Within DFT (LDA), orthorhombic LiC in Immm, no. 71 (biaxially strained by -0.75% in the (100) plane) is found to have a directionally averaged hole effective mass (harmonic mean) of 1.768 mₑ, a strain-induced change in total energy of 0.623 meV atom⁻¹ and an average in-plane stress (σ$_{xx}$ + σ$_{yy}$)/2 (tensile > 0) of -1.159 GPa.
Within DFT-PBEsol, trigonal Ti$_{3}$O in P312, no. 149 (biaxially strained by +2% in the (0001) plane) is found to have a unit-cell edge length a of 5.199 Å, a unit-cell edge length c of 13.94 Å, a density of 4.873 g/cm³, a mean nearest-neighbour (NN) spacing of 2.099 Å, a d$_{min}$(Ti–first shell) of 2.097 Å and a longest Ti–neighbour distance in the first coordination sphere of 2.105 Å. Measurements on unstrained Ti3O (P312) find a = 5.142, c = 14.308 Å (cell quoted from ICSD entry 36055).
trigonal ordered In$_{0.5}$Ga$_{0.5}$Sb in P3m1, no. 156 was studied in LAK, where its heat of formation equals -0.28 eV atom⁻¹.
orthorhombic ordered Si$_{0.125}$Ge$_{0.875}$ in Pmm2, no. 25 (biaxially strained by +1% in the (001) plane) was studied in Tersoff (force field), where its cell volume per atom equals 22.6 Å³ per atom.
monoclinic hafnium silicate in P2$_{1}$, no. 4 (-3% (001) biaxial strain, out-of-plane dimension fixed) was studied in DFT-PBEsol (remark: doubtful), where its directionally averaged hole effective mass (harmonic mean) equals 4.009 mₑ.
monoclinic Rb$_{6}$TiVO$_{7}$ in Pc, no. 7 was studied in PBE+U, where its magnetic moment equals 0.07 Bohr magnetons per atom.
Within DFT-r2SCAN, SrCoCrF7 in C2 is found to have a largest on-site spin moment of 2.860 μB.
Within DFT-r2SCAN, L12 Pt$_{3}$Ag in Pm$\bar{3}$m, no. 221 is found to have a mean density of states in a window of roughly ±0.2 eV centred on E$_{F}$ of 0.882 states/eV per atom and an average band velocity magnitude at E$_{F}$ of 4.351 10⁵ m/s.